Simulation summary

When orthorhombic manganese(II) oxide (Pbca) is calculated with r²SCAN+U, the elastic shear modulus is 21 GPa and the Young's modulus (Y) is 58 GPa. In experiments on MnO (cubic, Fm-3m), the Young's modulus is 173 GPa (293 K, polycrystal average from single-crystal data). In experiments on MnO (rock salt, Fm-3m), the shear modulus is 68.9 GPa (single crystal, 303 K, Hill average from single-crystal constants, resonance).

We ran r²SCAN+rVV10 on triclinic Te2Se2O3 (P1) and found that its formation energy is -0.68 eV atom⁻¹.

We ran r2SCAN on monoclinic Ti2GeSi (P2_1/m) and found that its K0 is 145 GPa.

We ran r²SCAN with spin-orbit coupling in second variation on hexagonal Ni3Fe (P6_3/mmc) and found that its μ_orb of the most magnetic atom (r2SCAN) is 0.045 Bohr magnetons.

We ran r2SCAN on Ti6Cr6SnGe5 (P-6) and found that its atomic volume is 15.6 Å³ per atom.

When orthorhombic Rh3Si (Pmma) is calculated with r2SCAN, the density ρ is 10.42 g/cm3, the atomisation energy per atom is 5.56 eV atom⁻¹ and the density of states at the Fermi level is 1.047 per eV per atom.

When monoclinic WCu4O5 (Cm) is calculated with r2SCAN, the formation energy is -1.20 eV atom⁻¹.

We ran r2SCAN on monoclinic CaSnC2O6 (P2_1) and found that its density ρ is 3.61 g/cm3, its decomposition energy ΔEd (compound minus competing phases) is 106 meV atom⁻¹ and its atomisation energy per atom is 5.64 eV atom⁻¹.

We ran r²SCAN+U on monoclinic Ga2MnSrO6 (P2_1/c) (remark: the magnetic order is undecided) and found that its site magnetic moment (max.) is 2.65 Bohr magnetons, its saturation magnetization is 0.00 T and its FM stabilisation energy against the most favourable competing order is 0.0 meV per magnetic atom.

When orthorhombic Sn5ZnSr (Cmc2_1) is calculated with r2SCAN, the atomic volume is 30.4 Å³ per atom.

We ran r2SCAN on Rh7V3O20 (Cmmm) and found that its density ρ is 6.49 g/cm3, its atomisation energy per atom is 5.11 eV atom⁻¹ and its density of states at the Fermi level is 0.31 per eV per atom.

We ran r2SCAN on cubic LAO(110) surface (remark: may be polar) and found that its surface formation energy is 4.56 J m⁻².

We ran r²SCAN+rVV10 on monoclinic Nb2ZrO7 (P2_1/c) and found that its density ρ is 5.45 g/cm3, its decomposition energy ΔEd (compound minus competing phases) is 13 meV atom⁻¹ and its atomisation energy per atom is 7.13 eV atom⁻¹.

We ran r²SCAN+rVV10 on CuNiCoSnS4 (P1) and found that its calculated Eg is 0.32 eV.

When tetragonal VMgSiO4 (P4_122) is calculated with HSE06, the calculated Eg is 4.00 eV.

When tetragonal cobalt arsenide (I4/mmm) is calculated with r²SCAN+rVV10, the atomic volume is 17.5 Å³ per atom. In the lab, CoAs (Cmcm) shows a volume of 13.43 Å³/atom (diffraction).

We ran HSE06 on monoclinic TFE (P2_1/c) and found that its calculated smallest valence-to-conduction band separation at the same k-point is 6.46 eV.

When monoclinic Cu5YO4 (P2/c) is calculated with r²SCAN+rVV10, the calculated smallest valence-to-conduction band separation at the same k-point is 0.96 eV.

We ran PBEsol on antiperovskite MgCo3C (Pm-3m) and found that its density ρ is 6.83 g/cm3, its decomposition energy ΔEd (compound minus competing phases) is -106 meV atom⁻¹ and its density of states at the Fermi level is 0.54 per eV per atom.

We ran r²SCAN+rVV10 on monoclinic Ni2P2O6·10H2O (Cm) and found that its density ρ is 2.41 g/cm3, its decomposition energy ΔEd (compound minus competing phases) is 60 meV atom⁻¹ and its atomisation energy per atom is 3.98 eV atom⁻¹.

When monoclinic VMg3N2Se2 (Pc) is calculated with r²SCAN+rVV10 (remark: the magnetic order is undecided), the net spin moment is 0.12 μ_B/atom.

We ran r2SCAN on triclinic V2SrO4Se2 (P-1) and found that its formation energy is -2.23 eV atom⁻¹.

We ran the learned potential PET-MAD, at its own relaxed structure and not DFT's on trigonal Cu2Ba (P-3m1) and found that its V0 (MLIP-relaxed structure) is 28.98 Å³ per atom, its MLIP formation energy (MLIP-relaxed structures) is 0.050 eV atom⁻¹ and its ΔE_MLIP vs. competing phases (all phases MLIP-relaxed) is 98 meV atom⁻¹.

We ran r²SCAN+rVV10 on triclinic SnSc2SiSe6 (P-1) and found that its density ρ is 4.48 g/cm3, its decomposition energy ΔEd (compound minus competing phases) is 22 meV atom⁻¹ and its atomisation energy per atom is 4.50 eV atom⁻¹.

We ran r2SCAN on monoclinic CuYBaO3 (P2_1/c) and found that its net spin moment is 0.00 μ_B/atom.

When cubic TiAl2S4 (Fd-3m) is calculated with r²SCAN+rVV10, the atomic volume is 18.9 Å³ per atom.

When orthorhombic NiAg4Te4 (Immm) is calculated with r²SCAN+rVV10, the density ρ is 8.38 g/cm3, the decomposition energy ΔEd (compound minus competing phases) is 126 meV atom⁻¹, the atomisation energy per atom is 3.08 eV atom⁻¹ and the density of states at the Fermi level is 0.47 per eV per atom.

When (O2)Al2F8 (C2) is calculated with r²SCAN+rVV10, the net spin moment is 0.00 μ_B/atom.

We ran r2SCAN on FePt6Cu (Fm-3m) and found that its site magnetic moment (max.) is 3.54 Bohr magnetons, its saturation magnetization is 0.45 T, its absolute DOS spin polarization at EF is 14 % and its FM stabilisation energy against the most favourable competing order is 17 meV per magnetic atom. In the lab, FePt6Cu (alloy, Pm-3m) shows a saturation moment per atom of 0.5125 μB (5 K, SQUID magnetization at 5 T).

When monoclinic WSr3Te5 (P2/m) is calculated with r2SCAN, the net spin moment is 0.00 μ_B/atom.

We ran the RPA on formation and cohesion (on r²SCAN's orbitals) on rhombohedral Pd6Te (R-3m) and found that its RPA cohesive energy is 3.54 eV atom⁻¹ and its formation energy in the random phase approximation is -0.16 eV atom⁻¹.

We ran r²SCAN+rVV10 on monoclinic iron(III) selenide (C2/m) and found that its formation energy is -0.32 eV atom⁻¹.